Calculated properties

We ran r²SCAN on the monoclinic Mg2BN2Br(0 0 1) surface (C2/c, #15) (d_slab = 12.2 Å) and found that its computed smallest direct gap is 3.630 eV.

We ran TM on neutral V_S (next to 1 Hf and 2 Re) in rhombohedral HfRe3S4Te4 (R3m, #160) (supercell of 24 atoms) and found that its electronic density of states near the Fermi level (within about 0.4 eV) is 0.527 states/eV per atom.

When the (11-20) surface of Tl3OAt (P63/mmc) (10.8 Å film) is calculated with HSE, the electron affinity is 3.05 eV.

When the cubic NiSi2(3 1 1) surface (Fm-3m, #225) (d_slab = 19.5 Å) is calculated with optPBE-vdW, the vacuum work function is 5.02 eV. In experiments on NiSi2 (Fm-3m), the work function is 5.03 eV.

We ran r2SCAN+SOC on Ag_Cu in rhombohedral perovskite LaCuO3 (1/8 substitution) and found that its electronic density of states near the Fermi level (within about 0.4 eV) is 0.243 states/eV per atom.

When tetragonal Ba3Hf2O7 (I4/mmm, #139) is calculated with r²SCAN, the computed max. energy gap near EF is 4.192 eV and the computed energy gap between occupied and unoccupied states is 4.192 eV.

When the (11-20) surface of Sr2AsCl (R-3m) (8.9 Å film) is calculated with r2SCAN+SOC (remark: doubtful: it includes the strain energy of another functional's geometry), the surface energy σ is 0.71 J m-2.

When LiCrSe2 (P-3m1) is calculated with r²SCAN, the maximum atom-resolved spin moment is 3.057 Bohr magnetons.

We ran optB88-vdW on tetragonal MnN (I4/mmm, #139) and found that its electronic density of states near the Fermi level (within about 0.4 eV) is 0.624 states/eV per atom and its maximum atom-resolved spin moment is 2.862 Bohr magnetons. In the lab, MnN (theta-MnN, tetragonally distorted NaCl type, I4/mmm) shows an ordered moment of 3.3 μB (for Mn, 300 K, neutron powder diffraction).

We ran GGA-PBEsol on TiVAs (P4/nmm) (remark: doubtful: the cell is unstable against strain in DFT) and found that its single-crystal elastic constant C11 is 189.5 GPa, its single-crystal elastic constant C12 is 212.7 GPa, its single-crystal elastic constant C13 is 108.3 GPa, its single-crystal elastic constant C33 is 330.2 GPa and its single-crystal elastic constant C44 is 79.40 GPa.

When the tetragonal CoPt5Cu4(1 0 1) surface (P4/mmm, #123) (d_slab = 10.8 Å) is calculated with EAM (force field) (remark: doubtful: the cells may differ in a second way, such as a distortion that only some of them made, so their differences needn't come from the stated change), the surface energy σ is 2.59 J m-2.

We ran r2SCAN+SOC on Ga substituting for Zn in La2ZnN2 (I4/mmm) (1 in 5) and found that its electronic density of states near the Fermi level (within about 0.4 eV) is 0.243 states/eV per atom.